Simulation summary

Compound	Space group	Case	Theory	Remark	Result	measured
HfSSe	-	sheet, +1.6% uniaxial strain along a shortest lattice vector, other dimensions held	SevenNet-0 (machine-learned potential)	without LO-TO splitting	highest optical phonon frequency at Γ 297 cm-1	-
ZrSnTe₄	-	2D sheet	r²SCAN+SOC	-	workfunction 5.5 eV	-
ThCr2Si2-type BaPd₂As₂	-	I4/mmm symmetry prior to optimization	GGA-PBEsol	-	volume per atom 21 Å3/atom	-
Pd4S	P-421c	-	PET-OMat-S (machine-learned potential)	-	formation enthalpy -0.2 eV/atom	formation enthalpy = -67 kJ/mol (298 K)
BC8 Si	-	-	SCC-DFTB (tight binding)	without LO-TO splitting	highest optical phonon frequency at Γ 468 cm-1	Si (diamond, Fd-3m): highest zone-centre phonon = 15.56 THz (Raman spectroscopy)
HfSiTe	-	2D sheet, biaxial strain ε∥ = +1%	r2SCAN meta-GGA	doubtful	mean density of states in a window of roughly ±0.2 eV centred on EF 0.279 states/eV per atom	-
Sc3BN4	Pm	at 6 GPa	GGA-PBEsol	-	volume per atom 11 Å3/atom	-
orthorhombic Cs₂MnFeS₄	Imm2, no. 44	-	GGA-PBE	not the ground state	lattice parameter a 7.203 angstrom; length of lattice vector b 12.15 angstrom; length of lattice vector c 5.447 angstrom; D_calc 3.517 g/cc; average distance from each atom to its closest neighbor 2.506 angstrom; shortest Fe–X distance (X in the first shell) 2.212 angstrom	-
TiN	-	(001) in-plane biaxial strain of -4.5%, no out-of-plane cell relaxation	PET-OMAD-S (machine-learned potential)	without LO-TO splitting	highest optical phonon frequency at Γ 677 cm-1	-
Sc4AlN5	R-3m	-	GGA-PBEsol	-	softest optical mode frequency at q = 0 (negative if unstable) 127.4 cm-1	-
hexagonal MoSeTe	P6̄m2, no. 187	uniaxial strain ∥ [11̄00]: +2.25%, transverse dimensions constant	optB88-vdW	-	strain energy per atom 5.013 meV per atom; σ (uniaxial, tension positive) 2.876 GPa	-
monoclinic SnGe₂Se₃	C2/m, no. 12	-	HSE06@PBE	-	computed bandgap 0.0 eV	-
rhombohedral BiSbS₃	R3m, no. 160	-	r²SCAN+D3(BJ)	-	D_calc 5.643 g/cc; average distance from each atom to its closest neighbor 2.731 angstrom; lattice parameter a 3.948 angstrom; length of lattice vector c 27.92 angstrom; mean first-shell distance ⟨R⟩ for the S site 2.808 angstrom	-
orthorhombic ordered In₀.₅Ga₀.₅Sb	Pmmn, no. 59	at 8 GPa	LAK	-	mean density of states in a window of roughly ±0.2 eV centred on EF 0.372 states/eV per atom	-
monoclinic TiSeTe	Pm, no. 6	-	optB88-vdW	-	formation enthalpy -1.0 eV/atom	-
rhombohedral CdIn₄As₄Te	R3m, no. 160	-	r2SCAN meta-GGA	doubtful: so small a gap may close between the k-points	computed bandgap 0.0 eV	-
tetragonal GeSnSTe	P4/mmm, no. 123	-	GGA-PBE	-	volume per atom 27 Å3/atom	-
trigonal Zn₂Cd₂HgSe₅	P3m1, no. 156	-	RPBE	-	computed bandgap 0.3 eV	-
TaMoS4	-	sheet, on the lattice of TaMoSe4	r2SCAN meta-GGA	-	mean density of states in a window of roughly ±0.2 eV centred on EF 0.343 states/eV per atom	-
hexagonal B₂NP	P6̄m2, no. 187	-	DFT-LDA	without LO-TO splitting	highest optical phonon frequency at Γ 1382 cm-1	-
monoclinic LiMnO₂	C2/m, no. 12	at 10 GPa	GGA-PBE	-	largest atomic spin magnetic moment 3.826 μB	LiMnO2 (Pmmn): ordered moment = 3.69 μB (for Mn, at 11 K, by neutron diffraction, on a powder)
chalcopyrite MgSiN₂	-	-0.5% uniaxial strain parallel to [001]	SCAN	doubtful: the differences between the cells may be largely numerical noise or rounding	CBM effective mass 0.42 m_e	-
tetragonal RbAgO	I4/mmm, no. 139	(001) biaxial strain, ε = -0.5%	HSE06@PBE	-	computed lowest direct bandgap 3.005 eV	-
hexagonal Ag₂BiSb	P6̄m2, no. 187	-	GGA-PBEsol	-	volume per atom 24 Å3/atom	-